DFT results

cubic CoMnCrSi (110) surface (F-43m), 5.9 Å slab; DFT-PBEsol (remark: doubtful); work function φ 4.81 eV
monoclinic NiTa2Ge (010) surface (P21/m), 7.2 Å slab; r2SCAN+rVV10; work function φ 4.44 eV
tetragonal Al4InCo5 (101) surface (P4/mmm), 5.6 Å slab; DFT-PBEsol; work function φ 4.08 eV
marcasite-type NiSe2 (100) surface, 12.1 Å slab; MS-PBEl; work function φ 4.91 eV
monoclinic Sn2NbS4Se2 (C2/m), ultrathin sheet, thickness of 3 layers; rVV10; work function φ 5.75 eV
tetragonal Ga3CuEu (100) surface (I4mm), 8.4 Å slab; DFT-PBEsol (remark: not the ground state); work function φ 3.90 eV
hexagonal NiHf2AsP (10-10) surface (P63/mmc), 9.8 Å slab; DFT-HSE06; work function φ 3.92 eV
monoclinic Sn2Ag2Ba3 (010) surface (C2/m), 9.9 Å slab; DFT (LDA); work function φ 2.25 eV
Fe3Ir (Pmmn), (100) surface, 8.0 Å film; HISS (remark: doubtful: the result may owe much to the strain of another method's geometry); work function φ 4.79 eV
tetragonal PdNbTi2 (110) surface (P4/mmm), 6.7 Å slab; DFT-PBEsol; work function φ 4.27 eV
trigonal Ni2CoMo2Si4 (10-10) surface (P-3m1), 13.0 Å slab; DFT-HSE06; work function φ 4.73 eV
MgTiZn2, (110) film, about 9 Å thick; DFT-r2SCAN; work function φ 4.43 eV
monoclinic Sn4Ni2Ca3 (010) surface (C2/m), 6.8 Å slab; BEEF-vdW; work function φ 3.87 eV
orthorhombic WHfO4 (100) surface (Cmmm), 10.2 Å slab; DFT-r2SCAN; work function φ 4.73 eV
Zr3Au3Cu2 (P-62m), (10-10) surface, 11.9 Å film; r2SCAN+D3(BJ)-ATM; work function φ 4.41 eV
cubic Al5Se8 (001) surface (F-43m), 10.4 Å slab; DFT-PBEsol; work function φ 5.72 eV
GaVO2, (11-20) thin film, approximately 8 Å thick, indexed in the ordered unit cell, with Al on the outermost Ga sites; DFT-r2SCAN; work function φ 3.38 eV
γ-FeSi2 (110) surface, 7.6 Å slab; WC; work function φ 4.82 eV [experiment: FeSi2 (Cmce): work function 4.7 eV (film, ultraviolet photoelectron spectroscopy)]
Pd2Cu (I4/mmm), (001) surface, 11.0 Å film; r2SCAN+SOC; work function φ 5.07 eV
cubic PdPtCa2 (110) surface (Fm-3m), 7.3 Å slab; DFT-r2SCAN; work function φ 3.33 eV
rhombohedral Al3Co2 (10-11) surface (R-3m), 7.1 Å slab; DFT-PBEsol; work function φ 4.36 eV
cubic AlCuIrNb (110) surface (F-43m), 4.3 Å slab; N12-SX; work function φ 4.46 eV
monoclinic NbTiSi4 (001) surface (C2/m), 21.5 Å slab; SCAN+rVV10; work function φ 4.49 eV
hexagonal In2Se (0001) surface (P63/mmc), 16.9 Å slab; HSEsol+SOC; work function φ 3.47 eV
orthorhombic Pd2Mg (010) surface (Pnma), 8.2 Å slab; r2SCAN+SOC; work function φ 4.17 eV
La2RhAl4Ge2 (I4/mmm), (100) surface, 8.5 Å film; r2SCAN+SOC; work function φ 3.55 eV
Mo4VSi3, (101) thin film, approximately 11 Å thick, indexed in the ordered unit cell, with W on the outermost Mo sites; DFT-r2SCAN; work function φ 4.46 eV
CaY2Zn2, (100) film, about 12 Å thick (on the ordered crystal's own axes), with Sc for the outermost Y; DFT-HSE06; work function φ 3.43 eV
rhombohedral Al2Ga2Co3 (0001) surface (R-3m), 12.8 Å slab; DFT-HSE06; work function φ 4.69 eV
tetragonal Al2GaP2Sb (100) surface (I-4m2), 6.0 Å slab; DFT (LDA) (remark: doubtful); work function φ 5.11 eV
monoclinic Ga3ZnLa (001) surface (P21/m), 11.4 Å slab; DFT-r2SCAN; work function φ 4.45 eV
ScPt2In (P4/mmm), (110) surface, 21.9 Å film; DFT-r2SCAN; work function φ 4.29 eV